DFT results

With DFT-PBEsol, we obtain for Ag5Pt6(100) in C2/m (14.7 Å thick) an electron work function of 5.4 eV.

With PBEsol+DMFT, we obtain for MnMgLi2F6 in R3 a largest screened d-shell local moment in the paramagnetic phase of 4.918 Bohr magnetons and an instantaneous d-shell moment (maximum over sites) of 4.926 Bohr magnetons.

Calculations on Pb3SSeTe in C2/m with optB88-vdW yield a computed widest band gap in the vicinity of the Fermi level of 0.402 eV and a computed energy gap between occupied and unoccupied states of 0.402 eV.

With PET-MAD-S 1.6 (machine-learned potential), we obtain for Fr2NaLi3P2 in Pm an isotropic aggregate V_S of 1.581 km/s and a Debye characteristic temperature from elastic data of 174.5 K.

With r2SCAN+rVV10, we obtain for Pb on the In site (Pb_In) in CuAu-type copper indium sulfide (1-in-8 replacement) a substitutional energy of 1.5 eV.

With GAM, we obtain for rhombohedral barium cerate in R-3c (remark: doubtful: it includes the strain energy of another functional's geometry) a formation enthalpy of -2.8 eV atom⁻¹. When BaCeO3 (Pnma) is measured, the formation enthalpy is -1690 kJ/mol (298.15 K, solution calorimetry in HCl + KI).

With DFT-PBEsol, we obtain for YCaC4 in P4/nmm a computed band gap E_g of 0.0 eV.

Calculations on VFrTe2(100) in C2/c (11.3 Å thick) with r2SCAN+D3(BJ)-ATM (remark: doubtful: it includes the strain energy of another functional's geometry) yield a surface energy σ of 0.2 J/m^2.

Calculations on the (100) surface of La5PAs4 in Immm (8.6 Å film) with DFT-HSE06 (remark: doubtful: it includes the strain energy of another functional's geometry) yield a surface energy σ of 1.2 J/m^2.

Calculations on cadmium silicon phosphide chalcopyrite with PET-OMAD-S (machine-learned potential) yield a Hill-averaged shear modulus G_H of 37.85 GPa, a polycrystalline Young's modulus (Hill) of 98.29 GPa, a C11 of 120.5 GPa, a C12 of 64.46 GPa, a C13 of 64.90 GPa and a C33 of 104.5 GPa.

With DFT-HSE06, we obtain for a neutral Ni vacancy (V_Ni) in NiTa3 in Pm-3n (supercell of 32 atoms, under nickel-rich conditions) (remark: doubtful: it includes the strain energy of another functional's geometry) a formation energy E_f of 3.8 eV.

With DFT-HSE06, we obtain for Hf on the Sc site (Hf_Sc) in RhScGe in Pnma (1-in-8 replacement) a density of states within about 0.4 eV of the Fermi energy of 0.285 states/eV per atom.

With MACE-MPA-0 (machine-learned potential), we obtain for Sn2NiMg(100) in Cmmm (4.6 Å thick) a surface energy σ of 0.7 J/m^2.

With DFT-PBEsol, we obtain for Sr2SeH2 in C2/m (remark: doubtful: it relaxed to a cell whose proportions differ from the given one's by over 8%) a mean atomic volume of 20 Å^3/atom.

With DFT-r2SCAN, we obtain for AuNaSe2(010) in P21/c (16.7 Å thick) a mean nearest-neighbor separation of 2.584 angstrom, a slab thickness between the outermost nuclei of 15.41 angstrom and a shortest nearest-neighbor distance of 2.359 angstrom.

With DFT-r2SCAN, we obtain for CuRh3 in R-3m a density of states within about 0.2 eV of the Fermi energy of 1.106 states/eV per atom and a Fermi-surface average of v_F of 4.457 10⁵ m/s.

Calculations on PtTa5(110) in C2/m (6.3 Å thick) with EAM (force field) yield a surface energy σ of 2.3 J/m^2.

With DFT-PBEsol, we obtain for Sn2Pb3Se4Te(11-20) in R3m (4.3 Å thick) a computed band gap E_g of 1.3 eV.

With DFT-PBEsol, we obtain for a neutral Pt vacancy (V_Pt) (next to 4 Al, 4 Pd and 4 Ti) in Al2PdPt2MnTi2 in P-4m2 (32 atoms/cell) an average outward movement of the atoms coordinating the defect site of -0.039 angstrom and a displacement d_max of the most displaced host atom of 0.087 angstrom.

With r2SCAN+SOC, we obtain for the (100) surface of V3PtN in C2/m (17.6 Å film) an electron work function of 4.9 eV.

Calculations on Pd8Mg(100) in I4/mmm (4.1 Å thick) with DFT-HSE06 yield a computed band gap E_g of 0.0 eV.

With DFT-r2SCAN, we obtain for Bi on the Mn site (Bi_Mn) in rock-salt manganese mononitride (1-in-16 replacement) (remark: not the ground state; doubtful) a net spin magnetization integrated over the cell of 57.02 Bohr magnetons.

With PBEsol+DMFT, we obtain for TiInNi2O6 in R3 a largest screened d-shell local moment in the paramagnetic phase of 1.405 Bohr magnetons, an instantaneous d-shell moment (maximum over sites) of 1.692 Bohr magnetons and a quasiparticle mass renormalization of 5.323.

Calculations on a neutral Na vacancy (V_Na) in Bi2Mg2NaRb in P4mm (24 atoms/cell) with DFT-r2SCAN (remark: doubtful) yield a net spin magnetization integrated over the cell of 0.333 Bohr magnetons and a largest local magnetic moment (spin contribution) of 0.033 Bohr magnetons.

Calculations on Au on the Cu site (Au_Cu) in CuAg3F8 in R-3m (1-in-4 replacement) with HISS yield a computed widest band gap in the vicinity of the Fermi level of 1.268 eV, a computed energy gap between occupied and unoccupied states of 0.049 eV, a net spin magnetization integrated over the cell of 0.000 Bohr magnetons and a largest local magnetic moment (spin contribution) of 1.314 Bohr magnetons.

With DFT-PBEsol, we obtain for the (001) surface of V2Ni3 in Cmcm (8.2 Å film) a net magnetic moment μ of 0.0 μB/atom.

Calculations on Co2P (dicobalt phosphide) in P-62m with DFT-PBEsol yield a density of states within about 0.4 eV of the Fermi energy of 1.004 states/eV per atom, a spin polarization near the Fermi level of -52.95 % and a largest local magnetic moment (spin contribution) of 0.783 Bohr magnetons.

Calculations on Sc2SrTe4 in P21/m with DFT-r2SCAN yield a cell parameter a of 4.273 angstrom, a cell parameter along the b axis of 14.67 angstrom and a length of lattice vector c of 7.292 angstrom.

With DFT-r2SCAN, we obtain for Pb on the Ge site (Pb_Ge) in Tl2CoGeO6 in R3 (1-in-4 replacement) a cell parameter a of 5.451 angstrom, a length of lattice vector c of 13.83 angstrom, a mean distance between the dopant and its 6 nearest neighbours of 2.171 angstrom and a volume change per atom of 4.247 %.

With DFT-HSE06, we obtain for a neutral Rh vacancy (site 2 of 3) in Sr2Rh4InAs3 in P-4m2 (30-atom cell) a density of states within about 0.4 eV of the Fermi energy of 0.443 states/eV per atom.

Calculations on Pb substituting for Sb in a sheet of CoSb2O3Br2 (25% Pb) with DFT-PBEsol (remark: not the ground state; doubtful) yield a computed widest band gap in the vicinity of the Fermi level of 0.534 eV.

With DFT-r2SCAN, we obtain for a neutral In vacancy (V_In) in InPd2O4 in I41/a (28 atoms/cell) an average outward movement of the atoms coordinating the defect site of 0.160 angstrom and a displacement d_max of the most displaced host atom of 0.212 angstrom.